Ta11Cr (Cmmm, #65) / DFT-PBEsol / V/N 17 A^3/atom
Br (Cmce) / r2SCAN+D3(BJ) / D_calc 4.248 g/cc / avg. NN distance r_NN 2.354 angstrom / unit cell dimension a 6.860 angstrom / lattice parameter b 4.193 angstrom / cell length c 8.686 angstrom / average Br-site bond length (first coordination sphere) 2.354 angstrom [experiment: density = 4.05 g/cm³ (solid, solid), a = 6.598, b = 4.493, c = 8.701 Å (80 K, diffraction, on the paper's own axes)]
Ba2SrTlO (P4/mmm, #123) / BLYP / E_form -1.3 eV per atom
Hf6PtSn (P3) / SOGGA11 / near-Fermi-level density of states (DOS, window half-width ≈ 0.4 eV) 0.809 states/eV per atom